First-principles data

Experiment gives PbSbO2I (alloy, I4/mmm) a band gap of 2.48 eV (UV/Vis diffuse reflectance). Within HISS, PbSbO2I in Cmcm, No. 63 is found to have a calculated VBM–CBM gap of 2.85 eV.